compound; space group; case; theory; remark; result; experimental value
C₄HClN₂S₂; No. 14; at 0.5 GPa; HSEsol; -; calculated smallest direct gap 2.272 eV; -
C₁₈H₁₀Cl₂O₂S₂; No. 14; -; r2SCAN+D4; -; calculated smallest direct gap 1.294 eV; -
Cd₄SSe₃TeZn; No. 5; C2 order with 50% unlike pairs; SevenNet-l3i5 (machine-learned potential); -; formation energy -0.60 eV/atom; -
Au3Ag4Cu2Bi3; P3m1; -; HSE06; -; calculated band gap 0.00 eV; -
W2MoSe4Te2; P3m1; -0.75% biaxial strain in the (0001) plane; HSE06+D3; -; volume 22.1 Å³/atom; -
La₂N₂Se₂Ti; No. 139; on the lattice of La2ZrN2Se2; BLYP; -; calculated smallest direct gap 0.324 eV; -
Co₅Ir₂Pt₃; No. 156; +1.5% biaxial strain in the (0001) plane; PBEsol; -; net magnetic moment 0.96 μB/atom; -
Co₆MoRh; No. 123; -; LDA; doubtful: it includes the strain energy of another functional's geometry; formation energy 0.02 eV/atom; -
Hf₄S₉TeV; No. 156; on the lattice of Hf4ZrS9Te; r2SCAN+D3(BJ); -; net magnetic moment 0.07 μB/atom; -
BaBiBrCa; No. 166; -4.5% uniaxial strain along [1-100]; r2SCAN; -; volume 39.3 Å³/atom; -
CuGe₄Ir₈Li₃; No. 139; -; r2SCAN; -; density of states within about 0.4 eV of the Fermi level 0.282 states/eV per atom; -
CoFeNiPt; No. 47; -1% biaxial strain in the (001) plane; r2SCAN; -; net magnetic moment 1.47 μB/atom; unstrained CoFeNiPt (alloy, Fm-3m): saturation moment per atom = 1.452 μB (50 K, isothermal magnetization)
C₁₈H₁₂N₆NiS₄; No. 2; at 3 GPa; HSE06+D3(BJ); -; calculated smallest direct gap 2.050 eV; -
Fe2InN; P63/mmc; -; PBEsol; without LO-TO splitting; highest zone-center phonon frequency 496 cm-1; -
F₆Fr₂Pt; No. 225; on the lattice of Fr2NiF6; MN12-SX; -; "calculated smallest direct gap 5.506 eV; median energy of the optical transitions 15.08 eV"; -
C₇H₈N₄Te; No. 4; -; r2SCAN+D4; doubtful; hole mass (harmonic mean over directions) 4.872 m_e; -
Ir3Si; I4/mcm; +1.5% biaxial strain in the (001) plane; r2SCAN; -; "density of states within about 0.2 eV of the Fermi level 0.594 states/eV per atom; energy relative to the unstrained cell 9.147 meV/atom; mean in-plane stress, positive in tension 6.849 GPa"; -
Hg₂Mg₂S₃Te; No. 8; -; SevenNet-l3i5 (machine-learned potential); without LO-TO splitting; highest zone-center phonon frequency 318 cm-1; -
NbS₂Se₆W₃; No. 187; -; rev-vdW-DF2; -; formation energy -0.71 eV/atom; -
GaIn₃O₁₆V₄; No. 5; -; r2SCAN; -; formation energy -2.27 eV/atom; -
BaCuMnS₃; No. 11; -; PBEsol; -; mean distance from the S site to its first shell of neighbours 2.413 Å; -
AgCu₂; No. 63; -; HSE06; -; volume 14.0 Å³/atom; -
PtRu; No. 123; +3.38% shear strain between [001] and [100]; r2SCAN; -; "density of states within about 0.2 eV of the Fermi level 1.340 states/eV per atom; mean Fermi velocity 4.829 10⁵ m/s; energy relative to the unstrained cell 11.18 meV/atom; shear stress 7.164 GPa"; -
TaCo2Cu; Fm-3m; -; HSE12s; -; volume 12.1 Å³/atom; -